hybrid DFT (HSE06) predicts that alpha-Mg2P2O7 (P21/c) has a computed bandgap energy of 7.28 eV.

hybrid DFT (HSE06) predicts that YSmK2O4 (P2/m) (remark: 4f levels left out) has a computed bandgap energy of 5.38 eV.

hybrid DFT (HSE06) gives Y5O4(SeO3)2Br3 (C2/m) a computed bandgap energy of 4.99 eV.

r²SCAN+rVV10 predicts that AgAsSe2 (P3m1) has a computed bandgap energy of 0.44 eV. As measured, AgAsSe2 (rocksalt (B1), Fm-3m) has a band gap of 0.9 eV.

hybrid DFT (HSE06) gives ZrPu3Na4S8 (R-3m) a computed bandgap energy of 0.11 eV.

r²SCAN+rVV10 gives C15H10CsNO4 (P21) a computed bandgap energy of 2.22 eV.

hybrid DFT (HSE06) predicts that Li6OCl4 (R-3c) has a computed bandgap energy of 5.76 eV.

hybrid DFT (HSE06) gives Sr6N3Br2F (P-3m1) a computed bandgap energy of 2.69 eV.

DFT (r2SCAN) predicts that Zn3RuY4 (P4/mmm) has a computed bandgap energy of 0.00 eV.

hybrid DFT (HSE06) predicts that AgTe2F11 (Ima2) has a computed bandgap energy of 2.74 eV.

DFT (r2SCAN) gives Pt2CoHf (P4/mmm) a computed bandgap energy of 0.00 eV.

DFT (r2SCAN) predicts that Pd6Ca2Te (C2/m) has a computed bandgap energy of 0.00 eV.

hybrid DFT (HSE06) gives VLiRb2F6 (Fm-3m) a computed bandgap energy of 3.58 eV.

hybrid DFT (HSE06) predicts that K2TlCeCl6 (P21/c) has a computed bandgap energy of 4.79 eV.

hybrid DFT (HSE06) gives samarium disilicate (Sm2Si2O7) (P-1) (remark: 4f levels left out) a computed bandgap energy of 6.89 eV.

DFT (r2SCAN) gives AgFe4Hf (F-43m) a computed bandgap energy of 0.00 eV.

hybrid DFT (HSE06) predicts that AgK2PSe4 (Fddd) has a computed bandgap energy of 2.29 eV.

DFT (r2SCAN) predicts that Pd8Ge2S (C2/m) has a computed bandgap energy of 0.00 eV.

hybrid DFT (HSE06) predicts that tungsten ditelluride (WTe2) (R3m) has a computed bandgap energy of 1.38 eV. As measured, WTe2 (1T' monolayer, Pmn21) has a band gap of 0.06 eV (monolayer, film, doped, ARPES).

hybrid DFT (HSE06) predicts that PtGd4Si3 (Pm) has a computed bandgap energy of 0.00 eV.

DFT (r2SCAN) gives AuCu3Ca2As4 (P-4m2) a computed bandgap energy of 0.00 eV.

hybrid DFT (HSE06) gives UTl2Li2S4 (C2/m) a computed bandgap energy of 2.29 eV.

hybrid DFT (HSE06) gives bradaczekite (NaCu4As3O12) a computed bandgap energy of 3.85 eV.

DFT (r2SCAN) gives ZrRhCa2O6 (P21/c) a computed bandgap energy of 0.05 eV.

hybrid DFT (HSE06) predicts that Fr2VSe2S (C2/m) has a computed bandgap energy of 2.09 eV.

hybrid DFT (HSE06) predicts that ZnBaTl2F6 (R-3) has a computed bandgap energy of 5.31 eV.

hybrid DFT (HSE06) predicts that BiZnVO5 (P21/c) has a computed bandgap energy of 4.24 eV.

DFT (r2SCAN) gives MoVTi3 (C2/m) a computed bandgap energy of 0.00 eV.

hybrid DFT (HSE06) predicts that PtSe (P42/mmc) has a computed bandgap energy of 0.93 eV.

hybrid DFT (HSE06) gives Tl2TiS3 (P21/m) a computed bandgap energy of 0.96 eV.

hybrid DFT (HSE06) gives IrRh2O6 (Pnnm) a computed bandgap energy of 0.00 eV.

hybrid DFT (HSE06) gives SnPt4Rh4 (I4/mmm) a computed bandgap energy of 0.00 eV.